We ran r²SCAN on Hg2ZnSe2I2 (C2) and found that its magnetic moment is 0.00 μB/atom.

We ran r²SCAN on tetragonal Pa2AlC2 (protactinium aluminum carbide) (#139) and found that its magnetic moment is 0.00 μB/atom.

We ran r²SCAN on rhombohedral Y6B (yttrium boride) (#148) and found that its magnetic moment is 0.00 μB/atom.

We ran r²SCAN+rVV10 on triclinic SbPS4 (#2) and found that its magnetic moment is 0.00 μB/atom.

We ran r²SCAN+rVV10 on orthorhombic InSbSe3 (#43) and found that its magnetic moment is 0.00 μB/atom.

We ran r²SCAN+rVV10 on LiFeSe2 (P42/mcm) and found that its magnetic moment is 0.00 μB/atom.

We ran r²SCAN on orthorhombic TcNi2B2 (technetium nickel boride) (#59) and found that its magnetic moment is 0.00 μB/atom.

When orthorhombic Ba3RuP3 (barium ruthenium phosphide) (#64) is calculated with r²SCAN (remark: the magnetic order is undecided), the magnetic moment is 0.00 μB/atom.

When orthorhombic BiAuSc2O6 (bismuth gold scandium oxide) (#74) is calculated with r²SCAN+rVV10, the magnetic moment is 0.00 μB/atom.

We ran r²SCAN on orthorhombic Ag2MgHfO4 (silver magnesium hafnium oxide) (#60) and found that its magnetic moment is 0.00 μB/atom.

When triclinic CrMoF7 (chromium molybdenum fluoride) (#2) is calculated with HSE06+D3 (remark: the magnetic order is undecided), the magnetic moment is 0.00 μB/atom.

We ran r²SCAN+U on monoclinic LuFe2O4 (lutetium iron oxide) (#10) and found that its magnetic moment is 0.00 μB/atom. In the lab, LuFe2O4 (R-3m) shows a net moment of 0.414 μB/atom (a saturated moment, from the magnetisation).

We ran r²SCAN+rVV10 on hexagonal CoS (cobalt sulfide) (#186) and found that its magnetic moment is 0.00 μB/atom.

We ran r²SCAN+rVV10 on monoclinic MnSb2Se5 (#14) (remark: the magnetic order is undecided) and found that its magnetic moment is 0.40 μB/atom.

When monoclinic Cs2CuGaAt6 (#8) is calculated with r²SCAN+rVV10, the magnetic moment is 0.00 μB/atom.

When monoclinic Cu2ZnAs2 (copper zinc arsenide) (#14) is calculated with r²SCAN+rVV10, the magnetic moment is 0.00 μB/atom.

When rhombohedral PtV2Te3 (platinum vanadium telluride) (#167) is calculated with r²SCAN+rVV10, the magnetic moment is 0.00 μB/atom.

We ran r²SCAN on orthorhombic Ca3Y2Sb4 (calcium yttrium antimonide) (#63) and found that its magnetic moment is 0.00 μB/atom.

When monoclinic BaZnSnSe4 (barium zinc tin selenide) (#9) is calculated with r²SCAN, the magnetic moment is 0.00 μB/atom.

We ran GGA-PBEsol on Lu2MoFe3 (R-3m) and found that its magnetic moment is 0.00 μB/atom.

When WNi3P5 (P21/m) is calculated with r²SCAN+rVV10, the magnetic moment is 0.00 μB/atom.

We ran r²SCAN on orthorhombic MnCoP2 (manganese cobalt phosphide) (#31) and found that its magnetic moment is 0.00 μB/atom.

We ran r²SCAN+rVV10 on trigonal LiZn2ScS4 (lithium zinc scandium sulfide) (#156) and found that its magnetic moment is 0.00 μB/atom.

We ran r²SCAN+rVV10 on Bi2CoTe5 (P-3) and found that its magnetic moment is 0.00 μB/atom.